orthorhombic ordered Hf₂Fe₂CuRhAl₀.₅In₁.₅ [Fmm2, #42], ε_biax = +1% in the (001) plane
functional: DFT (PBEsol)
remark: doubtful
net moment: 0.07 μB/atom

rhombohedral Co₃Mo [R-3m, #166]
functional: MACE-MPA-0 (machine-learned potential)
volume: 11.6 Å³/atom
measured: Co3Mo (P63/mmc): volume 11.69 Å³/atom (diffraction)